Calculated properties

compound, symmetry, case, theory, remark, result, experiment
Fe₃Ni₅B₄, Pm, -, SevenNet-l3i5 (machine-learned potential), -, E_form -0.3 eV/atom, -
In₂GaSb₃, P3m1, "neutral Ga on the In site (site 2 of 2), under +2% of biaxial strain in the (0001) plane ({111} on the underlying cubic axes), 24-atom cell", rSCAN, doubtful, electronic density of states near the Fermi level (within about 0.4 eV) 0.042 states/eV per atom, -
Sr₂HfZrO₆, I4/m, -, r²SCAN, -, hole effective mass (harmonic mean over directions) 2.312 m0; frequency of the highest optical mode at Γ in the computed cell 819.0 cm-1, -
Co₂NiSi₆, P3̄m1, "Al dopant on a Ni site, 1 in 4", GGA-PBEsol, -, substitution energy E_sub 3.1 eV, -
Al₃In₃Ga₂P₆As₂, P1, -, r2SCAN+rVV10, doubtful: it includes the strain energy of another functional's geometry, E_form -0.5 eV/atom, -
Zr₂RuFeSe₂, R3m, -, GGA-PBE, -, cell parameter a 4.223 Å; c-axis lattice parameter 20.82 Å, -
LaPt₂GeSi(010) surface, Pmm2, 15.1 Å film, GGA-PBEsol, -, surface energy σ 1.2 J/m^2, -
Cu₂O(111) surface, Pn3̄m, 9.8 Å film, vdW-DF2, -, ionisation energy 5.3 eV, "ionisation energy 5.78 eV ((111) face, 90 K, 6 eV laser photoemission)"
Re₂B(101) surface, I4/mcm, 8.7 Å film, WC, -, electron work function 4.5 eV, -
Pb3SnO4, Pmm2, "sheet, 1 layer", GGA-PBE, doubtful, EA 2.5 eV, -
W4SeTe7, Cm, "neutral Se-on-Te antisite (site 3 of 7), 24-atom cell, from the pure elements", r2SCAN+rVV10, -, E_f -0.6 eV, -
HfO2, Pca21, "(100) surface, 5.2 Å film", HSE06@PBE, -, calculated Eg (direct) 5.922 eV, "bulk HfO2 (monoclinic, P21/c): smallest direct gap 5.61 eV (powder, 300 K, diffuse reflectance)"
TiGeO₄, P4̄2₁m, "neutral O self-interstitial, 24-atom cell, from the pure elements", MACE-MPA-0 (machine-learned potential), -, E_f 2.1 eV, -
HfZrO₄(010) surface, P2₁/m, 3.6 Å film, HSE06@PBE, -, EA 1.8 eV, -
Ge₃Si₇, Cm, "neutral missing Si atom (site 3 of 7), 30-atom cell, Si-rich", PET-MAD-S 1.6 (machine-learned potential), -, E_f 3.8 eV, -
YSc₂N₃, P3̄m1, "neutral N self-interstitial, 24-atom cell", GGA-PBEsol, -, electronic density of states near the Fermi level (within about 0.4 eV) 0.139 states/eV per atom, -
Hf₂Au(001) surface, I4/mmm, 11.5 Å film, DFT-LDA, -, calculated bandgap 0.0 eV, -
CdI2-type PdTe₂, -, -, DFT-LDA, -, electronic density of states near the Fermi level (within about 0.2 eV) 0.494 states/eV per atom; average Fermi velocity 6.384 10⁵ m/s, -
AuSbS₂, P4mm, -, PBE+D3(BJ), -, cell parameter a 4.888 Å; c-axis lattice parameter 3.603 Å; ρ 7.384 g/cm3; mean nearest-neighbor separation 2.512 Å; avg. interlayer spacing 3.603 Å, -
Cu₃Sn(0001) surface, P6₃/mmc, 4.3 Å film, LDA (VWN), -, calculated bandgap 0.0 eV, "bulk Cu3Sn (phase not stated): band gap 0 eV (a metal, no gap)"
SnSi₃O₈, Immm, "Bi dopant on a Sn site, 1 in 4", WC, -, calculated maximum gap around the Fermi energy 1.665 eV; calculated electronic gap between occupied and empty levels 0.000 eV, -
CdSnTe3, R3m, "(11-20) surface, 4.4 Å film", GGA-PBEsol, -, calculated bandgap 1.1 eV, -
Hf₂TiSi₃C₆, P31m, -, SevenNet-0 (machine-learned potential), -, transverse sound velocity vt of the polycrystalline aggregate 3.266 km/s; Debye temperature (elastic) 471.4 K, -
beta-Ga₂Se₃, Cc, -, GGA-PBE, -, calculated bandgap 1.1 eV, "band gap 2.04 eV (β, 77 K, indirect, electroabsorption)"